| compound | space group | case | functional | remark | ω_max(Γ) [cm⁻¹] | lab value |
|---|---|---|---|---|---|---|
| monoclinic ordered Sc0.875In0.125N | C2/m, monoclinic | - | PET-OMat-S (machine-learned potential) | without LO-TO splitting | 620 | - |
| InAlO3 | R32 | - | DFT (PBE) | without LO-TO splitting | 651 | - |
| rhombohedral Mg2Au3Zn intermetallic | R-3m, rhombohedral | - | DFT (PBE) | without LO-TO splitting | 281 | - |
| B19′ NiTi | - | - | r2SCAN meta-GGA | without LO-TO splitting | 256 | - |
| tetragonal niobium arsenide | I41md, tetragonal | - | r2SCAN meta-GGA | without LO-TO splitting | 268 | highest zone-centre phonon = 275 cm⁻¹ (body-centred tetragonal, non-centrosymmetric (C4v), single crystal, 300 K, Raman spectroscopy) |
| trigonal Cd2AsCl | P3m1, trigonal | pressurized to 3 GPa | DFT (PBEsol) | without LO-TO splitting | 220 | - |
| tetragonal cesium superoxide | - | pressurized to 2 GPa | DFT-LDA | without LO-TO splitting | 1214 | CsO2 (I4/mmm) at ambient pressure: highest zone-centre phonon = 1136 cm⁻¹ (single crystal, Raman) |
| Ti3W2Al11 | P4mm | - | PET-MAD-S 1.6 (machine-learned potential) | without LO-TO splitting | 382 | - |
| scheelite-type lutetium orthovanadate | I41/a, tetragonal | - | DFT (PBEsol) | without LO-TO splitting | 825 | highest zone-centre phonon = 830 cm⁻¹ (Raman) |
| cubic ZrCoP (zirconium cobalt phosphide) | F-43m, cubic | - | WC | without LO-TO splitting | 302 | - |
| wurtzite beryllium selenide | - | - | revPBE+D3(BJ) | without LO-TO splitting | 591 | BeSe (F-43m): highest zone-centre phonon = 501 cm⁻¹ (film, Raman scattering) |
| orthorhombic ordered Zn0.5Hg0.5S0.5Te0.5 | Pmm2, orthorhombic | +4.5% [100]/[001] shear strain | DFT (PBEsol) | without LO-TO splitting | 244 | - |
| wurtzite copper(I) iodide | - | under uniaxial strain of +0.8% in the [0001] direction | DFT (PBE) | without LO-TO splitting | 134 | unstrained CuI (F-43m): highest zone-centre phonon = 133 cm⁻¹ (single crystal, 80 K, Raman) |
| Sc2Y3GaN6 | P4mm | - | SevenNet-0 (machine-learned potential) | without LO-TO splitting | 694 | - |
| tetragonal Sr2HfNbO6 (strontium hafnium niobium oxide) | P4/m, tetragonal | - | MACE-MPA-0 (machine-learned potential) | without LO-TO splitting | 673 | - |
| PbBi2Te4 (lead bismuth telluride) | - | isolated sheet | PET-MAD-S 1.6 (machine-learned potential) | without LO-TO splitting | 140 | - |
| L12 Fe3Ge | - | - | PET-OMat-S (machine-learned potential) | without LO-TO splitting | 283 | - |
| rhombohedral ordered Sr0.5Ca0.5O | R-3m, rhombohedral | - | DFT (PBE) | without LO-TO splitting | 436 | - |
| platinum dioxide | - | isolated sheet, in-plane strain: +0.8%, biaxial | DFT (PBEsol) | without LO-TO splitting | 571 | - |
| trigonal GaAlNP | P3m1, trigonal | under uniaxial strain of +2% in the [0001] direction | DFT (PBEsol) | without LO-TO splitting | 524 | - |
| monoclinic ordered Ge0.25Si0.75O2 | C2/m, monoclinic | - | SevenNet-0 (machine-learned potential) | without LO-TO splitting | 912 | - |
| WSSe | - | sheet | DFT (PBE) | without LO-TO splitting | 411 | - |
| B2 AuMg | Pm-3m | +3.6% uniaxial strain along [001] | PET-OMat-S (machine-learned potential) | without LO-TO splitting | 188 | - |
| rock-salt potassium chloride | Fm-3m, cubic | pressurized to 4 GPa | r²SCAN+rVV10 | without LO-TO splitting | 206 | KCl (Fm-3m) at ambient pressure: highest zone-centre phonon = 145.4 cm⁻¹ |